Simulation summary

DFT (PBE) predicts that ZnSiO$_{3}$ (space group C2/m, no. 12) has an electron band mass of 0.32 mₑ.

PBE+D3(BJ) predicts that a 2D form of Bi$_{2}$Te$_{3}$ (two stacked monolayers, same orientation, tellurium above deeper-lying tellurium) has a cell parameter a of 4.354 Å, an average nearest-neighbor distance of 3.093 Å, a height difference Δz between the highest and lowest atoms of 17.71 Å and an interlayer separation d (center to center) of 10.16 Å.

DFT-LDA gives face-centered cubic Rh an atomic volume of 13.3 Å³ per atom. Measurements on it find a volume of 13.75 Å³/atom (diffraction).

DFT (PBEsol) predicts that Ca$_{2}$TeSe (space group P4/nmm, no. 129) (2/2 superlattice) has an atomic volume of 28.4 Å³ per atom.

DFT (PBEsol) gives Cs$_{2}$HgPbF$_{6}$ (space group P4/mmm, no. 123) (1/1 superlattice) an electron band mass of 0.48 mₑ.

DFT (PBEsol) predicts that ScIn2GaN4 (space group R-3m) has a harmonic mean of the directional hole effective masses of 0.442 mₑ.

DFT (PBEsol) gives MoWSi$_{2}$C$_{4}$ (space group P3m1, no. 156) (2/2 superlattice) a crystallographic density D$_{x}$ of 6.915 g/cm3, an average nearest-neighbor distance of 1.927 Å, a cell parameter a of 3.089 Å, a cell parameter along the c axis of 22.31 Å, an average nearest-neighbor distance around W (CN = 4) of 2.048 Å and an average nearest-neighbor distance around Mo (CN = 4) of 2.040 Å.

GLLB-SC gives a 2D form of GaS a computed minimum vertical band gap of 4.332 eV.